Simulation summary

Crystal & Space group & Case & Theory & Remark & Result & expt. \\
\hline
Co2FeSi & Fm-3m & - & r2SCAN & - & mean atomic volume 11 Å³ per atom & - \\
InAl$_2$N$_3$ & P3m1, No. 156 & - & PBEsol & without LO-TO splitting & top zone-centre optical mode 779 cm^-1 & - \\
LuZrSbO$_6$ & P312, No. 149 & - & PBEsol & without LO-TO splitting & top zone-centre optical mode 651 cm^-1 & - \\
Pt$_2$AgAu & P2/m, No. 10 & +1% biaxial strain parallel to (001) & SOGGA & - & wavenumber of the lowest-lying optical phonon at the Brillouin zone centre (negative if imaginary) 77.45 cm^-1 & - \\
Hf2SnS2Se4 & P3m1 & +1% uniaxial strain along [11-20] & r2SCAN+D3(BJ) & - & mean atomic volume 25 Å³ per atom & - \\
gold (Au) & Fm$\bar{3}$m, No. 225 & +0.75% [111] uniaxial strain & r2SCAN & doubtful: the k-mesh, or the interpolation on it, may be too coarse & mean atomic volume 18 Å³ per atom & unstrained Au (Fm-3m): volume 16.96 Å³/atom (diffraction) \\
Ga$_2$B$_4$As$_3$N$_3$ & P3m1, No. 156 & - & r2SCAN & - & density ρ 5.374 g/cm3; average nearest-neighbor distance 1.892 Å; cell parameter a 2.758 Å; c lattice constant 21.09 Å; average distance from the N site to the atoms in its nearest-neighbour shell 1.648 Å & - \\
Ga$_3$AlSb$_2$As$_2$ & Amm2, No. 38 & - & HSE06 & doubtful: it includes the strain energy of another functional's geometry & formation energy referenced to the Amm2 phases of Ga$_3$AlSb$_4$ and Ga$_3$AlAs$_4$ 36.81 meV/atom & - \\
BaSnSeO6 & P312 & - & PBEsol & - & elastic stiffness constant C$_{33}$ 117.7 GPa; elastic stiffness constant C$_{44}$ 35.28 GPa; Hill-averaged Poisson ratio 0.313; longitudinal sound velocity v$_l$ (polycrystalline) 5.338 km s⁻¹; shear sound speed (polycrystalline) 2.784 km s⁻¹; Debye temperature Θ$_D$ from the average sound velocity 377.7 K & - \\
ZnIn$_2$S$_2$Te$_2$ & P1, No. 1 & - & PBEsol & - & mean atomic volume 28 Å³ per atom & - \\
iron monophosphide (FeP) & I4$_1$md, No. 109 & - & HSEsol & doubtful & wavenumber of the lowest-lying optical phonon at the Brillouin zone centre (negative if imaginary) 148.9 cm^-1 & - \\
PdRhIn$_2$ & Fm$\bar{3}$m, No. 225 & - & OFR2 & - & near-Fermi-level density of states (DOS, window half-width ≈ 0.2 eV) 0.529 states/eV per atom; average electron speed at the Fermi level 6.598 10⁵ m/s & - \\
NaBe$_4$As$_3$ & P4/mmm, No. 123 & - & MACE-MPA-0+D3(BJ) (machine-learned potential) & - & wavenumber of the lowest-lying optical phonon at the Brillouin zone centre (negative if imaginary) 60.89 cm^-1 & - \\
LuAuGe & P6$_3$mc, No. 186 & -1% [1$\bar{1}$00] uniaxial strain & PBEsol & - & mean atomic volume 19 Å³ per atom & unstrained LuAuGe (P63mc): volume 19.68 Å³/atom (diffraction) \\
CdHgZn$_4$S$_4$Se$_2$ & Cm, No. 8 & - & PBEsol & - & mean atomic volume 22 Å³ per atom & - \\
HfNb$_2$Mo & P4/mmm, No. 123 & strained +3% in shear between [001] and [100] & PBEsol & without LO-TO splitting & top zone-centre optical mode 231 cm^-1 & - \\
ZrVS4 & Cm & on the lattice of ZrMoS4 & rVV10 & - & magnetic moment 0.2 μB/atom & - \\
B$_2$AsSb & P$\bar{4}$m2, No. 115 & -0.75% [001] uniaxial strain & PBEsol & - & strain energy 0.565 meV/atom; axial stress under uniaxial loading (tensile positive) -1.494 GPa & - \\
MgZnO$_2$ & Pmn2$_1$, No. 31 & - & PBEsol & - & wavenumber of the lowest-lying optical phonon at the Brillouin zone centre (negative if imaginary) 70.17 cm^-1; Tr(κ$_L$)/3 at 300 K 23.42 W/(m·K); average lattice thermal conductivity of the isotopically pure crystal at 300 K 24.69 W/(m·K) & - \\
Mg$_5$CdTe$_2$SSe$_3$ & Pmm2, No. 25 & - & PBEsol & - & mean atomic volume 22 Å³ per atom & - \\
Al$_3$P$_2$Sb & P$\bar{4}$m2, No. 115 & - & HSE06 & - & wavenumber of the lowest-lying optical phonon at the Brillouin zone centre (negative if imaginary) 55.94 cm^-1 & - \\
CaMgZnAl & F-43m & at 1.5 GPa & MS-B86bl & - & near-Fermi-level density of states (DOS, window half-width ≈ 0.2 eV) 0.294 states/eV per atom; average electron speed at the Fermi level 9.649 10⁵ m/s & - \\
GaIn3As4 & P2/m & - & PBEsol & - & calculated band gap E$_g$ 0.0 eV & In0.75Ga0.25As (alloy, F-43m): band gap 0.57 eV (12 K, band-to-band photoluminescence peak) \\
Ga3AlP2As2 & Fmm2 & - & DD-RSH-CAM & - & calculated band gap E$_g$ 2.0 eV & - \\